Formula & Space group & System & Functional & Remark & Result & expt. \\
\hline
Zn3SSeTe & No. 8 & - & PBE+D3(BJ) & - & average electron effective mass 0.10 m0 & - \\
Ga$_{2}$InScO$_{6}$ & R3, no. 146 & Cd-on-Ga substitution (site 1 of 2), 1 in 8 & optB88-vdW & - & cell spin magnetic moment 1 μB; highest spin magnetic moment among all atomic sites 0.113 μB & - \\
rubidium hexachloroplumbate & Fm-3m, no. 225 & neutral H in an interstitial position, 36-atom cell & mBJ & - & cell spin magnetic moment 1 μB; highest spin magnetic moment among all atomic sites 0.433 μB & - \\
TiRu & - & (110)-cut slab, about 9 Å thick, with Ta for the outermost Ti & PBE & - & theoretical electronic band gap 0.00 eV & - \\
Ni$_{8}$PtFe$_{3}$ & Pmmm, no. 47 & - & SCAN & doubtful: it includes the strain energy of another functional's geometry & formation enthalpy -0.20 eV per atom & - \\
Ge3C & R3m & P substituting for Ge (site 9 of 12), 2.78% P & r²SCAN & - & unit-cell parameter a 3.641 Å; lattice parameter c 71.70 Å; mean distance between the dopant and its 4 nearest neighbours 1.896 Å; relative variation of the volume per atom -0.366 % & - \\
SnGeS$_{2}$ & Cm, no. 8 & - & LDA & - & unit-cell parameter a 6.730 Å; unit-cell parameter b 3.864 Å; lattice parameter c 6.745 Å; density 5.123 g cm⁻³; avg. NN distance r$_{NN}$ 2.640 Å; β angle of the conventional unit cell 109.2 ° & - \\
NiPdCoFe$_{3}$ & Amm2, no. 38 & (010) surface plane, 7.1 Å film & r2SCAN+rVV10 & - & magnetic moment per atom 1.94 μB/atom & - \\
2H-CuGaO$_{2}$ & - & (10-10) surface plane, 10.5 Å film & PBE+U & doubtful: it includes the strain energy of another functional's geometry & surface energy σ 0.74 J/m² & - \\
In$_{2}$BAlSb$_{4}$ & Pm, no. 6 & - & PBE & - & unit-cell parameter a 7.598 Å; unit-cell parameter b 4.363 Å; lattice parameter c 7.683 Å; density 5.221 g cm⁻³; avg. NN distance r$_{NN}$ 2.550 Å; average distance from B to its 4 nearest neighbors 2.463 Å & - \\
hexagonal nickel selenide & P6$_{3}$/mmc, no. 194 & - & r²SCAN & - & average DOS within approximately ±0.2 eV of the Fermi level 0.637 states/eV per atom; mean magnitude of the group velocity on the Fermi surface 4.090 10⁵ m/s & - \\
L12-ordered Pt$_{3}$Ni & - & neutral O in an interstitial position, 32-atom cell & r²SCAN & - & average DOS within approximately ±0.4 eV of the Fermi level 1.100 states/eV per atom; near-E$_{F}$ spin polarization -36.34 %; highest spin magnetic moment among all atomic sites 1.123 μB & - \\
SnSi3Ge4 & P-43m & - & PET-OMat-S (machine-learned potential) & - & volume per atom 23.7 Å3/atom & - \\
CdMgTe$_{2}$ & P3m1, no. 156 & neutral Cd vacancy, 36-atom cell, from the pure elements & r²SCAN & - & formation energy E$_{f}$ 3.21 eV & - \\
gamma-gallium selenide & - & Br-on-Se substitution (site 2 of 2), under -1.5% of biaxial strain in the (0001) plane, 7.14% Br & optB88-vdW & doubtful & cell spin magnetic moment 0.000 μB; highest spin magnetic moment among all atomic sites 0.000 μB & - \\
SnZnTi$_{2}$ & Pmmm, no. 47 & (110) surface plane, 9.5 Å film & PET-OMAD-S (machine-learned potential) & - & surface energy σ 1.33 J/m² & - \\
TaNbRe2Si8 & P-1 & - & PET-OMAD-S (machine-learned potential) & - & formation enthalpy -0.49 eV per atom & - \\
ZrHfSi$_{2}$ & - & (010)-cut slab, about 11 Å thick (on the ordered crystal's own axes), with Ta for the outermost Zr & PBEsol & - & vacuum work function 4.48 eV & - \\
TaTiC$_{2}$ & R-3m, no. 166 & (11-20) surface plane, 4.6 Å film & PBEsol & - & surface energy σ 4.01 J/m² & - \\
SiO2 & - & (110) film, about 12 Å thick, with S for the outermost O & LDA & - & theoretical lowest direct bandgap 3.025 eV & - \\
AlZrHf$_{2}$ & Pmm2, no. 25 & Sc-on-Hf substitution (next to 4 Al, 6 Hf and 2 Zr), 1 in 16 & r²SCAN & - & substitution energy E$_{sub}$ 0.06 eV & - \\
Pt$_{4}$O$_{4}$SeS$_{3}$ & P3m1, no. 156 & 2D slab, 1 layer & LDA & doubtful: it includes the strain energy of another functional's geometry & formation enthalpy -0.42 eV per atom & - \\
In$_{3}$P$_{2}$As & I4/mmm, no. 139 & (100) surface plane, 7.8 Å film & r²SCAN & - & surface energy σ 0.59 J/m² & - \\
PdPb2 & I4/mcm & (101) surface, 9.1 Å film & PBE & - & vacuum work function 3.92 eV & - \\
α-SnSe & Pnma & sheet, 3 layers & HSE06@PBE & doubtful: the k-points may have missed a band edge, or a crossing of bands & theoretical electronic band gap 1.20 eV & SnSe (alpha phase, Pnma): band gap 1.4 eV (few layers, film, 6 layers, 4.2 K, scanning tunneling spectroscopy) \\
AlYN$_{2}$ & R3m, no. 160 & - & LDA & doubtful: it includes the strain energy of another functional's geometry & formation enthalpy -1.51 eV per atom & - \\
magnesium titanate & C2/m, no. 12 & neutral O vacancy (5-fold site), 30-atom cell, from the pure elements & PBEsol & - & formation energy E$_{f}$ 6.07 eV & - \\
MoW & Cmmm, no. 65 & (010) surface plane, 4.5 Å film & WC & - & vacuum work function 4.81 eV & - \\
Mo$_{4}$Se$_{7}$Te & Pm, no. 6 & neutral Se vacancy (site 5 of 7), 24-atom cell, from the pure elements & r2SCAN+rVV10 & doubtful: it includes the strain energy of another functional's geometry & formation energy E$_{f}$ 3.17 eV & - \\
ilmenite-type zinc metagermanate & R-3, no. 148 & neutral Zn vacancy, 40-atom cell, from the pure elements & PBEsol & - & formation energy E$_{f}$ 5.97 eV & - \\
InAlAsP & P3m1 & (11-20) surface, 6.2 Å film & PBE & - & ionization potential 5.45 eV & - \\
fcc silver & - & substitutional Co, 1 in 27 & vdW-DF-cx & - & near-E$_{F}$ spin polarization -31.78 %; cell spin magnetic moment 1.202 μB; highest spin magnetic moment among all atomic sites 1.614 μB & - \\